DFT results

HISS run on KNCO (R3m, No. 160) finished: calculated energy gap = 6.49 eV
HISS run on CoPt4Ni4 (I4/mmm), (100) surface, 4.0 Å film finished: calculated energy gap = 0.00 eV
PBEsol run on YRhZn, (10-10) thin film, thickness ≈ 12 Å, indices referred to the ordered cell, Co substituted for the outermost Rh finished: calculated energy gap = 0.00 eV
LDA run on Nb4Co2Ag (Cmmm, No. 65) finished: calculated energy gap = 0.00 eV
LDA run on TiRu3Al2 (Cmmm) finished: calculated energy gap = 0.00 eV
PBEsol run on CaRu4Sn6 (I-42m), (001) surface, 14.7 Å film finished: calculated energy gap = 0.00 eV
HSE06 run on MgAsTe2Br (C2/m, No. 12) finished: calculated energy gap = 1.29 eV
HSE12 run on VNi5As (P4/mmm) finished: calculated energy gap = 0.00 eV
HISS run on Ba3Sc2Bi4(010) slab (C2/m, No. 12), t_film = 4.9 Å finished: calculated energy gap = 1.35 eV
HISS run on Pt4Zn3Ga (I4/mmm), (100) surface, 6.0 Å film finished: calculated energy gap = 0.00 eV
HSE06 run on dititanium carbide, (100) thin film, ~10 Å thick finished: calculated energy gap = 0.00 eV
HSE06 run on vanadium(IV) oxide(100) slab (P-1, No. 2), t_film = 9.2 Å finished: calculated energy gap = 1.56 eV [lab value: bulk VO2 (P-1): band gap 0.6 eV (infrared micro-reflectance and micro-ellipsometry)]
GAM run on BaNiO2(100) slab (Cmcm, No. 63), t_film = 11.3 Å (remark: doubtful: the gap is so narrow that the bands may be crossed or inverted) finished: calculated energy gap = 0.04 eV
GW (G0W0 from r2SCAN) run on half-Heusler TiNiGe (F-43m) finished: calculated energy gap = 0.86 eV
N12-SX run on HfTe (I4_1md, No. 109) finished: calculated energy gap = 0.00 eV
BEEF-vdW run on ScNiSn (P-62m), (10-10) surface, 18.5 Å film finished: calculated energy gap = 0.00 eV
HSE06 run on CsI4 (P2_1/c, No. 14) finished: calculated energy gap = 2.67 eV
r2SCAN run on MnFe3 (P4/mmm) finished: calculated energy gap = 0.00 eV
r2SCAN run on strontium cobalt tungstate (I4/m, No. 87) (remark: not the ground state; doubtful: the run may have ended in a false, metastable or unconverged electronic or spin state) finished: calculated energy gap = 0.28 eV
r2SCAN run on Cs2TiBr5I (I4mm), (100) surface, 7.7 Å film finished: calculated energy gap = 1.69 eV
r2SCAN run on RhSn2(101) slab (I4/mcm, No. 140), t_film = 6.4 Å finished: calculated energy gap = 0.00 eV [lab value: bulk RhSn2 (C16, I4/mcm): band gap 0 eV (a metal, no gap)]
r2SCAN+rVV10 run on Co8Sn (I4/mmm) finished: calculated energy gap = 0.00 eV
HSE06 run on PdNiIn3 (P-3m1), (11-20) surface, 4.4 Å film finished: calculated energy gap = 0.00 eV
HSE06 run on ordered Mg0.5Cd0.25Hg0.25Te(11-20) slab (P3m1, No. 156), t_film = 11.4 Å finished: calculated energy gap = 2.13 eV
r2SCAN run on V4CrIr5(101) slab (P4/mmm, No. 123), t_film = 10.7 Å finished: calculated energy gap = 0.00 eV
HSE06 run on Y3AuAl3Si2 (P-62m), (10-10) surface, 12.0 Å film finished: calculated energy gap = 0.00 eV
HSE06 run on Au3In4Sn2(100) slab (I-4m2, No. 119), t_film = 7.0 Å finished: calculated energy gap = 0.00 eV
PBEsol run on TiRu2Ge, (110) thin film, thickness ≈ 8 Å, Pb substituted for the outermost Ge finished: calculated energy gap = 0.00 eV
r2SCAN+rVV10 run on Zr2Co2Sn (P4/mbm, No. 127) finished: calculated energy gap = 0.00 eV
HISS run on La2Se3 (P21/m), (001) surface, 8.4 Å film finished: calculated energy gap = 2.01 eV [lab value: bulk La2Se3 (I-43d): band gap 2.3 eV]
HSE06 run on MgScPt (Pnma) finished: calculated energy gap = 0.00 eV
r2SCAN run on SnN2(001) slab (Pa-3, No. 205), t_film = 5.1 Å finished: calculated energy gap = 0.45 eV